Formula, Space group, System, Functional, Remark, Result, expt.
tetragonal InGa3Al2N6, P-4m2, -, PET-OMAD-S (machine-learned potential), -, elastic constant C44 119.6 GPa; Poisson's ratio (Hill average) 0.284; Vickers hardness (empirical estimate) 13.35 GPa; longitudinal speed of sound in a polycrystal 7.326 km/s; transverse speed of sound in a polycrystal 4.022 km/s; elastic Debye temperature 588.1 K, -
AlB2-type CrB2, P6/mmm, +2.25% biaxial strain in the (11-20) plane, PBEsol, -, net magnetic moment 0.28 μB per atom, -
cubic IrPtSi, F-43m, -, PBEsol, -, density of states within about 0.2 eV of the Fermi level 0.290 states/eV per atom; mean Fermi velocity 10.72 10⁵ m/s; shear modulus (Hill average) 98.53 GPa; Young's modulus (Hill average) 262.6 GPa; elastic constant C11 484.4 GPa; elastic constant C12 149.4 GPa, -
tetragonal Ta3W2Cu, P4/mmm, -, HSE06, -, density of states within about 0.4 eV of the Fermi level 0.720 states/eV per atom, -
cubic Sr3GeO, Pm-3m, on the lattice of Ca3GeO, PBEsol, -, density of states within about 0.2 eV of the Fermi level 0.041 states/eV per atom, -
trigonal SnSe, P3m1, -2.4% biaxial strain in the (0001) plane, LDA, doubtful: it relaxed to a cell whose proportions differ from the given one's by over 8%, volume 27.2 Å³ per atom, unstrained SnSe (Fm-3m): volume = 27.27 Å³/atom (diffraction)
hexagonal SrRhAs, P6_3/mmc, -, rSCAN, -, volume 23.2 Å³ per atom, -
orthorhombic TaTiSi, Fmmm, on the lattice of HfTiSi, r2SCAN, -, "density of states within about 0.2 eV of the Fermi level 0.682 states/eV per atom; Drude plasma energy (mean over directions) 3.465 eV; resistivity times mean free path, ρλ (mean over directions) 14.88 10⁻¹⁶ Ω m²", -
rhombohedral Ta2B, R3m, -, MACE-MPA-0 (machine-learned potential), doubtful: it relaxed to a cell whose proportions differ from the given one's by over 8%, elastic constant C11 185.0 GPa; elastic constant C12 383.5 GPa; elastic constant C13 170.6 GPa; elastic constant C33 308.1 GPa; elastic constant C44 -110.0 GPa, -
monoclinic CaCO3, C2/m, -, HSE06, -, calculated band gap 6.25 eV, -
tetragonal Na3TaSe4, I-42m, -, PBEsol, -, elastic constant C33 24.05 GPa; elastic constant C44 3.60 GPa; highest zone-centre vibration of the computed cell 274.8 cm⁻¹; Poisson's ratio (Hill average) 0.413; longitudinal speed of sound in a polycrystal 2.615 km/s; transverse speed of sound in a polycrystal 1.006 km/s, -
monoclinic ordered SnS0.5Se0.25Te0.25, C2/m, -, PET-OMat-S (machine-learned potential), -, shear modulus (Hill average) 20.44 GPa; Young's modulus (Hill average) 53.98 GPa; Poisson's ratio (Hill average) 0.321; longitudinal speed of sound in a polycrystal 3.710 km/s; transverse speed of sound in a polycrystal 1.906 km/s; elastic Debye temperature 210.5 K, -
tetragonal Pt2CuIn, P4/mmm, -, HSE06, -, formation energy -0.53 eV per atom, -
HfMoN2, Pmmn, -, r2SCAN, -, density 11.59 g/cm³; mean distance to the nearest neighbour 2.206 Å; lattice constant a 3.117 Å; lattice constant b 4.381 Å; lattice constant c 6.347 Å; mean distance from the Mo site to its 6 nearest neighbours 2.218 Å, -
cubic Pd7Cu, Fm-3m, -, r²SCAN+rVV10, -, density of states within about 0.2 eV of the Fermi level 1.421 states/eV per atom, -
monoclinic ordered Hf0.5Zr0.5O2, Pc, -1% biaxial strain in the (001) plane, HSE06+BSE, -, binding energy of the lowest direct exciton 0.525 eV; refractive index at 589 nm with excitons 2.300, -